Computed values

Calculations on a sheet of TiSSe with DFT-PBE yield an average DOS within approximately ±0.2 eV of the Fermi level of 0.231 states/eV per atom.

With LAK, we obtain for CsI (#225) (remark: without LO-TO splitting) an ω_max(Γ) of 70 cm^-1. When CsI (Pm-3m) is measured, the highest zone-centre phonon is 63.71 cm⁻¹ (measured phonon dispersion).

With SevenNet-l3i5 (machine-learned potential), we obtain for TlO4F (#216) an E_form of 0.88 eV per atom.

Calculations on MgPb3 (Pm-3m) with DFT-PBEsol yield a Fermi velocity averaged over the Fermi surface of 7.595 10⁵ m/s, a GH of 12.20 GPa, a modulus of elasticity (Hill average) of 33.62 GPa, an elastic modulus C11 of 55.93 GPa, an elastic modulus C12 of 41.04 GPa and an elastic modulus C44 of 16.98 GPa.